DFT results

1. TiTaNi2Al4 (Pmm2), -3% uniaxial strain along [001]: EAM (force field) (remark: doubtful: it relaxed to a cell whose proportions differ from the given one's by over 8%) atomic volume 15.4 A^3/atom
2. Co4PtNi (P6/mmm, no. 191), pressure: 9 GPa: EAM (force field) (remark: without LO-TO splitting) maximum zone-center phonon frequency (no LO-TO splitting) 337 cm^-1
3. W4AlB (I422): SCAN+rVV10 density of electronic states g(E) within roughly 0.4 eV on either side of the Fermi level 0.561 states/eV per atom, energy of mixing ΔE_mix (reference states: W2B and W2Al, both in space group I4/mcm) 100.8 meV per atom
4. KRbSrCd2S4 (Cm, no. 8): r2SCAN εs 10.2
5. Ca2AlTaO6 (Fm-3m, no. 225): MACE-MPA-0 (machine-learned potential) Poisson's ratio νH in the Hill approximation 0.268, polycrystalline longitudinal sound velocity 7.334 km/s, transverse elastic wave velocity in the polycrystal 4.129 km/s, Debye temperature from elastic constants 604.0 K
6. ScInS2 (R-3m, no. 166): WC lowest optical phonon frequency at Γ (imaginary shown as negative) 61.62 cm^-1
7. NbFe4Au (F-43m): HSE06 density of electronic states g(E) within roughly 0.2 eV on either side of the Fermi level 0.279 states/eV per atom, spin polarization ratio near the Fermi energy 2.94 %, largest single-site spin moment (m_max) 3.078 Bohr magnetons
8. Cd2HgZnSe4 (Pmm2): OFR2 directional harmonic mean hole mass ⟨1/mh*⟩⁻¹ 0.130 m₀
9. InGa2P3 (I-4m2, no. 119), biaxial ε∥ = -1.2%, (001) plane: HSE06 atomic volume 21.7 A^3/atom
10. Rb4Li2BiSb (Amm2), -3% uniaxial strain along [001]: TPSS computed band gap 0.73 eV
11. BeCdZn2Se4 (Cm, no. 8): mBJ directional harmonic mean hole mass ⟨1/mh*⟩⁻¹ 0.493 m₀
12. delafossite AgInO2 (R-3m), +2.4% uniaxial strain along [1-100], other dimensions held: HSE06 computed lowest direct bandgap 2.444 eV, energy relative to the unstrained structure 4.666 meV per atom, stress along the uniaxial loading direction (positive for tension) 4.116 GPa; vs experiment: unstrained AgInO2 (3-layer polytype, R-3m): smallest direct gap 3.0 eV (powder, diffuse reflectance)
13. tetragonal scheelite BiVO4 (I41/a), +3% biaxial strain in the (110) plane: PBEsol energy relative to the unstrained structure 13.91 meV per atom, mean in-plane stress (negative in compression) 5.624 GPa
14. LuAlTa2O8 (P2/m, no. 10), lattice fixed to that of ScAlTa2O8: r2SCAN average nearest-neighbor distance 1.946 Å, mean Lu-site bond distance (CN = 6) 2.149 Å
15. SrPbCu2O2Te2 (P3m1, no. 156): r2SCAN+rVV10 atomic volume 22.0 A^3/atom
16. Ga4In2N2SbAs3 (P1, no. 1): PBEsol atomic volume 20.6 A^3/atom
17. beryllium selenide (P4/nmm, no. 129), uniaxially strained by -1% along [100]: PET-OMAD-S+D3(BJ) (machine-learned potential) energy relative to the unstrained structure 0.720 meV per atom, stress along the uniaxial loading direction (positive for tension) -1.380 GPa
18. MgSc2GeO6 (R-3, no. 148): evGW@r2SCAN computed band gap 8.20 eV
19. HfZrPtS6 (P3m1, no. 156): r2SCAN+D3(BJ) conduction-band effective mass 0.65 m₀
20. AlBAs2 (Pmn21): r2SCAN E_f -0.16 eV per atom
21. ScRh3B2 (P6/mmm, no. 191), [0001]–[1-100] shear strain: +3%: r2SCAN average nearest-neighbor distance 2.292 Å, minimum first-shell coordination distance d_min of Rh 2.136 Å, maximum first-shell bond length around rhodium 2.201 Å
22. Ta3Ru4Cu (Pmmm, no. 47), uniaxially strained by +3% along [001]: HSE06 atomic volume 15.2 A^3/atom
23. ordered Pd2Si0.75Ge0.25 (I4mm, no. 107): HSE06 atomic volume 14.7 A^3/atom
24. Zn5S3Te2 (C2), -1.5% uniaxial strain along [010]: r2SCAN (remark: without LO-TO splitting) maximum zone-center phonon frequency (no LO-TO splitting) 311 cm^-1